| formula | space group | case | expt. | theory | remark | result |
|---|---|---|---|---|---|---|
| FeGa<sub>4</sub>Rh<sub>5</sub>(110) | P4/mmm | slab thickness = 4.2 Å | - | PBEsol | - | electronic DOS in a window of about ±0.2 eV centered on the Fermi energy 0.728 states/eV per atom; highest spin moment of any atom 3.195 μB |
| AlSc2InN4 | P2/m | - | - | PBEsol | - | average volume per atom 10.9 A^3/atom |
| Co2Cu5Al5 | P3m1 | - | - | LDA | - | electronic DOS in a window of about ±0.4 eV centered on the Fermi energy 0.569 states/eV per atom; spin polarisation near the Fermi level -16.10 %; highest spin moment of any atom 0.706 μB |
| Ru2CoNi2Al5 | P4mm | (110) surface, 8.3 Å film | - | HSEsol | - | electronic DOS in a window of about ±0.2 eV centered on the Fermi energy 0.283 states/eV per atom |
| In5P2As3 | C2 | (100) surface, 4.7 Å film | - | HSE06 | - | average nearest-neighbor distance ⟨d<sub>NN</sub>⟩ 2.578 Å; distance between the top and bottom atomic planes of the slab 5.378 Å; shortest interatomic distance 2.339 Å |
| Ag<sub>4</sub>Zn(001) | C2/m | slab thickness = 9.0 Å | - | r2SCAN+SOC | doubtful | electronic DOS in a window of about ±0.2 eV centered on the Fermi energy 0.290 states/eV per atom |
| InAu2SbBi2 | Cm | - | - | HSE06 | - | calculated bandgap energy 0.00 eV |
| AgLiMoO<sub>4</sub>(100) | I-4 | slab thickness = 7.6 Å | - | r2SCAN+rVV10 | - | IP 7.02 eV |
| AlNi<sub>8</sub>(001) | I4/mmm | slab thickness = 7.0 Å | - | optPBE-vdW | - | total magnetic moment per atom 0.38 μB per atom |
| Ag5F6 | C2/m | (010) surface, 14.6 Å film | - | PBEsol | - | electronic DOS in a window of about ±0.2 eV centered on the Fermi energy 0.532 states/eV per atom |
| CuGaTa<sub>4</sub> | P4/mcc | Ti<sub>Ta</sub> center, sublattice concentration 1/16 | - | r2SCAN | - | electronic DOS in a window of about ±0.4 eV centered on the Fermi energy 0.692 states/eV per atom |
| Al<sub>4</sub>C<sub>6</sub>Hf<sub>2</sub>Nb | R-3m | W<sub>Hf</sub> center, sublattice concentration 1/8 | - | PBEsol | doubtful | substitutional energy 2.52 eV |
| Co2AuSe4 | I41/amd | Te substituting for Se, 1 in 16 | - | r2SCAN | - | substitutional energy 0.35 eV |
| Hf<sub>3</sub>Te(110) | I-4 | slab thickness = 7.9 Å | - | MS1 | doubtful: it includes the strain energy of another functional's geometry | surface energy 1.20 J m-2 |
| CrMnCoSi | F-43m | neutral Cr vacancy, 32-atom cell | - | PBEsol | doubtful | electronic DOS in a window of about ±0.4 eV centered on the Fermi energy 0.585 states/eV per atom; spin polarisation near the Fermi level 55.74 %; total magnetization of the cell 16.09 μB; highest spin moment of any atom 2.619 μB |
| O<sub>2</sub>Si | P1 | Se<sub>O</sub> center (site 8 of 8), sublattice concentration 1/40 | undoped O2Si (hexagonal, P3121): band gap 8.9 eV (direct) | HSE06 | - | calculated largest energy gap near the Fermi level 5.668 eV; calculated energy of the lowest unoccupied state relative to the highest occupied state 5.668 eV |
| Mg2NbRh4In | P4/mmm | neutral Rh vacancy, 32-atom cell | - | r2SCAN | - | mean outward displacement of first-shell atoms from the defect site -0.025 Å; maximum host-atom displacement Δr<sub>max</sub> 0.094 Å |
| InLa<sub>2</sub>NSr | P4/mmm | - | - | r2SCAN | - | unit-cell parameter a 5.137 Å; c 5.253 Å |
| Ag<sub>2</sub>Al<sub>2</sub>Ga<sub>4</sub>Mg<sub>3</sub>(0001) | P-3m1 | slab thickness = 12.2 Å | - | PBEsol | - | electronic DOS in a window of about ±0.2 eV centered on the Fermi energy 0.358 states/eV per atom |
| Hg3STe2 | I-4m2 | (100) surface, 4.5 Å film | - | LAK | - | IP 5.11 eV |
| Cr<sub>3</sub>Fe | R-3m | - | - | MACE-MPA-0 (machine-learned potential) | - | formation enthalpy 0.09 eV per atom |
| Ga4AsSb3 | Cm | neutral Ga vacancy (site 3 of 6), 32-atom cell, from the pure elements | - | HSE06 | doubtful: it includes the strain energy of another functional's geometry | formation energy 2.87 eV |
| BiO<sub>2</sub> | C2/c | P<sub>Bi</sub> center (6-fold site), sublattice concentration 1/12 | - | r2SCAN | - | substitutional energy -2.36 eV |
| As<sub>2</sub>GaIn<sub>4</sub>N<sub>3</sub> | C2/m | - | - | HSE06 | - | calculated bandgap energy 0.00 eV |
| BiLiO<sub>6</sub>Zr<sub>2</sub> | R3 | - | - | PBEsol | - | VRH shear modulus G 41.44 GPa; E<sub>VRH</sub> 108.4 GPa; elastic modulus C<sub>11</sub> 171.3 GPa; elastic modulus C<sub>12</sub> 73.39 GPa |
| Rb3As2 | C2/c | - | - | PBEsol | - | average volume per atom 35.6 A^3/atom |
| anti-ThCr2Si2-type BiLa<sub>2</sub>O<sub>2</sub> | - | Ta<sub>Bi</sub> center, sublattice concentration 1/5 | - | vdW-DF-cx | doubtful: it includes the strain energy of another functional's geometry | substitutional energy 6.06 eV |
| Al<sub>4</sub>FeRuTi<sub>2</sub> | P-4m2 | - | - | AM05 | - | average volume per atom 13.7 A^3/atom |
| Al<sub>3</sub>CoNi<sub>3</sub>Pt | Pm | neutral C<sub>i</sub> center, supercell size: 24 atoms | - | HSE06 | - | electronic DOS in a window of about ±0.4 eV centered on the Fermi energy 0.297 states/eV per atom |
| GdNbO4 | C2/c | Re substituting for Nb, 25% Re | undoped GdNbO4 (monoclinic fergusonite, C2/c): band gap 4.93 eV (powder, UV-vis diffuse reflectance) | DD-RSH-CAM | doubtful | calculated largest energy gap near the Fermi level 3.430 eV |
| P<sub>4</sub>Ru<sub>6</sub>Y | P-6m2 | - | - | MS-PBEl | doubtful: the average over energy may be far from the value at the Fermi level itself, and can even change the other way | electronic DOS in a window of about ±0.4 eV centered on the Fermi energy 0.430 states/eV per atom |
| Ag<sub>4</sub>LaMg<sub>5</sub>(101) | P4/mmm | slab thickness = 9.7 Å | - | PET-MAD-S 1.6 (machine-learned potential) | - | surface energy 1.01 J m-2 |